Simulation summary

* β-WSi2, Rh dopant on a W site, site fraction 1/9: r2SCAN length of lattice vector a 4.589 angstrom, lattice constant c 6.596 angstrom, mean distance between the dopant and its 10 nearest neighbours 2.627 angstrom, per-atom volume change ΔV/V0 0.537 %
* PdSeO3 (C2/m, no. 12): rVV10 (remark: doubtful) length of lattice vector a 7.436 angstrom, lattice constant c 6.913 angstrom; vs measured: a = 6.788, b = 7.03, c = 7.008 Å (single crystal, single-crystal X-ray diffraction, on the paper's own axes)
* Hf6ZrCN6 (Cm, no. 8), O dopant on a N site (site 2 of 6), site fraction 1/18: r2SCAN length of lattice vector a 5.578 angstrom, b-axis length 3.222 angstrom, lattice constant c 18.49 angstrom, mean distance between the dopant and its 6 nearest neighbours 2.362 angstrom, per-atom volume change ΔV/V0 0.153 %
* Hf3ZrS4Te4 (Pm, no. 6): r²SCAN+D3(BJ) length of lattice vector a 6.523 angstrom, b-axis length 3.769 angstrom, lattice constant c 13.10 angstrom, ρ 6.549 g/cm3, nearest-neighbor distance averaged over all atoms 2.642 angstrom, conventional unit-cell parameter β 94.72 degrees
* MgZn3S4 (P-43m), As substituting for S, 1 in 16: r2SCAN length of lattice vector a 5.480 angstrom, mean distance between the dopant and its 4 nearest neighbours 2.472 angstrom, per-atom volume change ΔV/V0 1.224 %
* Ca4AlSn3 (C2/c, no. 15), Zr dopant on a Ca site, site fraction 1/16: r2SCAN length of lattice vector a 13.46 angstrom, b-axis length 12.17 angstrom, lattice constant c 5.945 angstrom, mean distance between the dopant and its 15 nearest neighbours 3.492 angstrom, per-atom volume change ΔV/V0 -1.559 %
* SnGe13 (Imm2, no. 44): r2SCAN length of lattice vector a 4.060 angstrom, b-axis length 28.43 angstrom, lattice constant c 5.738 angstrom
* La5B2N4O2 (P-1): r2SCAN length of lattice vector a 3.651 angstrom, b-axis length 6.510 angstrom, lattice constant c 9.044 angstrom